Calculated properties

When an isolated sheet of SnMgO2 is calculated with HSE06@PBE (remark: doubtful), the ionization potential (IP) is 4.49 eV.
When Y2TiCoO6 (Fm-3m, No. 225) is calculated with SevenNet-l3i5 (machine-learned potential), the lowest Γ-point phonon frequency excluding acoustic modes (imaginary reported as negative) is -320.3 cm^-1.
We ran PBEsol on KCu4In6 (P-6m2, No. 187) (on the lattice of KAu4In6) and found that its mean density of states in a window of roughly ±0.4 eV centred on EF is 0.343 states/eV per atom.
When β-Ga2O3 (+1% uniaxial strain along [010]) is calculated with PBEsol, the calculated direct gap Eg,dir is 2.186 eV. In the lab, unstrained Ga2O3 (β, C2/m) shows a smallest direct gap of 4.9 eV (ARPES).
When PbSiGe2 (R3m, No. 160) (-3% uniaxial strain along [1-100]) is calculated with LAK, the mean density of states in a window of roughly ±0.2 eV centred on EF is 0.111 states/eV per atom.
We ran LAK on Sr2Ca2As2O (Cmm2, No. 35) and found that its calculated band gap is 1.76 eV.
When ordered W0.5Mo0.5 (Cmmm, No. 65) is calculated with PBE, the V/N is 16.0 Å3/atom.
When FeCoB2 (Amm2, No. 38) (+1% uniaxial strain along [100]) is calculated with SevenNet-0 (machine-learned potential), the E(ε) − E(0) is 0.432 meV/atom and the uniaxial stress σ (positive in tension) is 1.865 GPa.
When A-type Y2O3 (+2% biaxial strain in the (11-20) plane) is calculated with PBE+SOC, the calculated band gap is 4.20 eV. Experimentally, unstrained Y2O3 (cubic, Ia-3) has a band gap of 5.6 eV.
When Al3As2Sb (I-4m2, No. 119) is calculated with PBE+D3(BJ), the single-crystal elastic constant C13 is 49.92 GPa, the single-crystal elastic constant C33 is 96.61 GPa, the single-crystal elastic constant C44 is 45.91 GPa, the Voigt-Reuss-Hill Poisson ratio ν_VRH is 0.271, the empirical Vickers hardness estimate is 5.397 GPa and the longitudinal sound speed in the polycrystalline material is 5.370 km s⁻¹.
When Cr3MnSi4 (R3, No. 146) is calculated with LDA (remark: doubtful), the max. atomic spin moment ms is 0.242 μ_B.
When CuSbBr4 (P2/m, No. 10) is calculated with HSE03, the calculated band gap is 1.59 eV.
When CoAu2InBi (P3m1) is calculated with SevenNet-l3i5 (machine-learned potential), the enthalpy of formation is 0.17 eV atom⁻¹.
We ran HSE06 on HfSi3O8 (C222, No. 21) and found that its calculated direct gap Eg,dir is 6.740 eV.
We ran r2SCAN on a sheet of MoTe2 (-1.6% uniaxial strain in its plane, at right angles to a shortest lattice vector) and found that its EA is 3.86 eV.
When CuAu-type LiBi (+0.8% uniaxial strain along [100]) is calculated with PBEsol, the calculated band gap is 0.00 eV. In experiments on unstrained LiBi (P4/mmm), the band gap is 0 eV (a metal, no gap).